First-principles data

YSbO3 in R3m, #160 | LDA (remark: doubtful) | hole mass (harmonic mean over directions): 2.103 m_e
LaLuCo2Si2 in Imma, +2.4% uniaxial strain along [100] | PET-OMat-S (machine-learned potential) (remark: doubtful: it relaxed to a cell whose proportions differ from the given one's by over 8%) | volume: 18.3 Å³/atom
MgZnSe2 in R-3m, #166, under biaxial strain of -1.2% in the (10-10) plane | PBEsol | energy relative to the unstrained cell: 2.716 meV/atom | mean in-plane stress, positive in tension: -1.694 GPa
B4Al2PSb5 in P3m1, #156 | PET-OMat-S (machine-learned potential) | formation energy: 0.23 eV/atom
GaAl2BP4 in R3m, -1.2% biaxial strain in the (0001) plane | PBEsol | energy relative to the unstrained cell: 3.271 meV/atom | mean in-plane stress, positive in tension: -2.450 GPa
CaPd2Ag4 in I4/mmm | SOGGA | formation energy: -0.19 eV/atom
CoPdO2 in R-3m, #166, in the unit cell of RhPdO2 | vdW-DF-cx | density of states within about 0.2 eV of the Fermi level: 0.417 states/eV per atom | mean Fermi velocity: 2.460 10⁵ m/s
Cd5Se3Te2 in Imm2 | HSE06 | lattice constant a: 4.465 Å | lattice constant b: 22.32 Å | lattice constant c: 6.302 Å | density: 5.575 g/cm³ | mean distance to the nearest neighbour: 2.696 Å | shortest distance from Cd to its first shell of neighbours: 2.664 Å
Nb2IrRh in P4/mmm, #123 | PBEsol | bulk modulus: 261 GPa
MgGa2GeN4 in I-42m, -0.5% uniaxial strain along [001] | r2SCAN | lowest optical phonon at the zone centre (negative if imaginary): 208.2 cm⁻¹
InAl5As4Bi2 in P3m1, #156 | mTASK | density of states within about 0.4 eV of the Fermi level: 0.049 states/eV per atom
BePb3STe3 in R3m, #160 | PBEsol (remark: doubtful) | mean electronic relative permittivity: 12.91 | long-wavelength refractive index (mean over directions): 3.593
HfIn6 in Fm-3m, #225 | LDA | density of states within about 0.2 eV of the Fermi level: 0.430 states/eV per atom
CoPdCu2N in P4/mmm, -3% biaxial strain in the (001) plane | r2SCAN | volume: 11.0 Å³/atom
CdI2-type NiO2, [1-100] axis strained uniaxially by -1.6% | rVV10 (remark: doubtful: it relaxed to a cell whose proportions differ from the given one's by over 8%) | lowest optical phonon at the zone centre (negative if imaginary): 468.9 cm⁻¹
In7AlSb8 in R3m, #160 | PET-MAD-S 1.6+D3(BJ) (machine-learned potential) | shear modulus (Hill average): 21.62 GPa | Young's modulus (Hill average): 56.07 GPa | elastic constant C11: 79.28 GPa | elastic constant C12: 30.90 GPa | elastic constant C13: 26.64 GPa | elastic constant C33: 86.19 GPa
Ba2CdSe2F2 in P-4m2 | LDA | mean electron effective mass: 0.27 m_e
L12 ZrRh3 | LDA (remark: without LO-TO splitting) | highest zone-center phonon frequency: 223 cm-1
NiTe2 in Pnnm, #58 | WC | calculated band gap: 0.00 eV; vs measured: NiTe2 (P-3m1): band gap 0 eV (a metal, no gap)
MgZn4STe4 in I-4, #82 | AM05 | calculated band gap: 1.54 eV
NiAs-type MgSe in P63/mmc, #194 | r²SCAN+D4 | mean electronic relative permittivity: 5.816 | long-wavelength refractive index (mean over directions): 2.412 | birefringence (extraordinary less ordinary index): -0.003; vs measured: MgSe (rock salt, Fm-3m): refractive index 2.44 (at 589 nm); MgSe (rock-salt, Fm-3m): electronic permittivity 5.95
Ga5AlN2As4 in P3m1, #156 | PET-OMat-S (machine-learned potential) | elastic constant C44: 35.96 GPa | Poisson's ratio (Hill average): 0.298 | Vickers hardness (empirical estimate): 5.159 GPa | longitudinal speed of sound in a polycrystal: 4.886 km/s | transverse speed of sound in a polycrystal: 2.619 km/s | elastic Debye temperature: 323.3 K
SnHg3Se2Te2 in Fmm2, #42 | LDA | elastic Debye temperature: 164.1 K
Ir8PdPt in P4/m, #83 | r²SCAN+SOC | density of states within about 0.2 eV of the Fermi level: 1.002 states/eV per atom
Pt5Al3 in Cmmm, #65 | WC | density of states within about 0.2 eV of the Fermi level: 0.308 states/eV per atom
HgZnSe2 in Cm, #8 | Stillinger-Weber (force field) | bulk modulus: 58 GPa
Fe4Ir in I4/m, #87 | r2SCAN | net magnetic moment: 2.40 μB/atom
Y2Co2In in Immm, #71 | HSE06 (remark: doubtful) | volume: 21.3 Å³/atom
Sr2ZnCdO2Se2 in Cm, #8 | BEEF-vdW | formation energy: -1.76 eV/atom
Mg4Sn3GeAs8 in P1 | LDA (remark: doubtful: it includes the strain energy of another functional's geometry) | formation energy: -0.25 eV/atom
BaCaSbF in P4/nmm, #129 | PBEsol | volume: 28.5 Å³/atom
TiPtSi in P-62m, #189 | rev-vdW-DF2 | energy relative to the F-43m structure: -5.94 meV/atom